Li3AuS2 (Ibam); PET-OMAD-S (machine-learned potential); volume: 16.6 Å3/atom [experiment: volume = 17.04 Å³/atom (153 K, diffraction)]